Computed values

When cubic In2Ge2Te7 (Fd-3m) is calculated with r²SCAN, the lowest optical phonon at the zone centre (negative if imaginary) is -49.47 cm⁻¹. We ran r²SCAN on tetragonal TaPt2Cu intermetallic (I4/mmm) and found that its resistivity from phonons at 300 K (in the basal plane) is 32.18 μΩ cm, its resistivity from phonons at 300 K (along c) is 24.25 μΩ cm, its electron-phonon coupling constant λ is 0.200 and its electrons' mean free path at 300 K is 14.15 nm. We ran r²SCAN on monoclinic GaNbO4 (gallium niobium oxide) (C2/m) and found that its volume is 12.4 Å³ per atom. When GaNbO4 (C2) is measured, the volume is 12.59 Å³/atom (diffraction). When trigonal NbSn3S7Se (P3m1) is calculated with TPSS, the density of states within about 0.4 eV of the Fermi level is 0.202 states/eV per atom. We ran GFN1-xTB (tight binding) on trigonal SnGe (tin germanide) (P-3m1) and found that its volume is 28.5 Å³ per atom. We ran r²SCAN on tetragonal HfZrZnIn intermetallic (I4/mmm) (at p = 5 GPa) and found that its change in volume is -4.188 %. We ran r²SCAN on tetragonal MgCd5Zn4Sn2 intermetallic (I4/mmm) and found that its volume is 20.2 Å³ per atom. We ran r²SCAN on tetragonal Ta4NiAl intermetallic (I422) (lattice fixed to that of Zr4NiAl) and found that its density of states within about 0.2 eV of the Fermi level is 0.924 states/eV per atom, its Drude plasma energy (mean over directions) is 2.555 eV, its Drude plasma energy (in the basal plane) is 2.164 eV, its Drude plasma energy (along c) is 3.196 eV, its resistivity times mean free path, ρλ (mean over directions) is 17.53 10⁻¹⁶ Ω m² and its resistivity times mean free path, ρλ (in the basal plane) is 22.21 10⁻¹⁶ Ω m². We ran SevenNet-l3i5 (machine-learned potential) on tetragonal LaFe2SiP (I4mm) and found that its formation energy is -0.83 eV per atom. When monoclinic InNbO4 (indium niobium oxide) (P2/c) (at p = 8 GPa) is calculated with HSE06, the lowest optical phonon at the zone centre (negative if imaginary) is 125.9 cm⁻¹. When orthorhombic Cs2AgCuTe2 (cesium silver copper telluride) (Amm2) is calculated with MACE-MPA-0 (machine-learned potential), the volume is 37.2 Å³ per atom. When Re2STe3 (P-3m1) is calculated with rVV10, the volume is 24.5 Å³ per atom. We ran PET-OMat-S (machine-learned potential) on monoclinic In4AlGaN6 (indium aluminum gallium nitride) (Pm) (+2% [100] uniaxial strain) and found that its energy relative to the unstrained cell is 3.304 meV/atom and its uniaxial stress, positive in tension is 3.740 GPa. We ran HSE06 on rhombohedral Mg2Zn2SSe3 (R3m) (lattice fixed to that of Cd2Zn2SSe3) and found that its calculated smallest direct gap is 2.547 eV. We ran GGA-PBEsol on monoclinic La2AlGa intermetallic (Pm) and found that its density is 5.709 g/cm³, its mean distance to the nearest neighbour is 2.899 Å, its mean distance from Ga to its 2 nearest neighbours is 2.582 Å and its mean distance from Al to its 2 nearest neighbours is 2.582 Å. We ran HSE06 on hexagonal InGa intermetallic (P-6m2) and found that its density of states within about 0.2 eV of the Fermi level is 0.383 states/eV per atom and its mean Fermi velocity is 15.61 10⁵ m/s. When tetragonal TiGa2Al intermetallic (I4/mmm) is calculated with WC, the density of states within about 0.2 eV of the Fermi level is 0.409 states/eV per atom and the mean Fermi velocity is 4.879 10⁵ m/s. When trigonal Ta2WMo2C5 (tantalum tungsten molybdenum carbide) (P3m1) is calculated with r²SCAN, the resistivity from phonons at 300 K (in the basal plane) is 29.44 μΩ cm, the resistivity from phonons at 300 K (along c) is 114.5 μΩ cm, the electron-phonon coupling constant λ is 0.663 and the electrons' mean free path at 300 K is 4.576 nm. When monoclinic Ga2B2NAs3 (Cm) is calculated with r²SCAN-L, the density of states within about 0.2 eV of the Fermi level is 0.085 states/eV per atom. When ZrTiB4 (P6/mmm) (2 + 2 superlattice) is calculated with r²SCAN, the resistivity from phonons at 300 K (in the basal plane) is 5.997 μΩ cm, the resistivity from phonons at 300 K (along c) is 8.515 μΩ cm, the electron-phonon coupling constant λ is 0.135 and the electrons' mean free path at 300 K is 37.81 nm. We ran r²SCAN on full-Heusler Co2FeSi and found that its density of states within about 0.2 eV of the Fermi level is 0.180 states/eV per atom, its mean Fermi velocity is 8.861 10⁵ m/s and its largest spin moment on one atom is 3.131 μB. Experimentally, it has an ordered moment of 2.6 μB (L2_1 full Heusler, for Fe, 300 K, XMCD at L2). We ran r²SCAN+rVV10 on CuBi2F8 (C2/m) (remark: doubtful) and found that its mean electron effective mass is 3.09 electron masses. We ran r²SCAN on trigonal In6P4AsSb (P3m1) and found that its volume is 27.7 Å³ per atom. We ran OFR2 on cubic RaSnO3 (radium tin oxide) (Pm-3m) and found that its mean electron effective mass is 0.12 electron masses.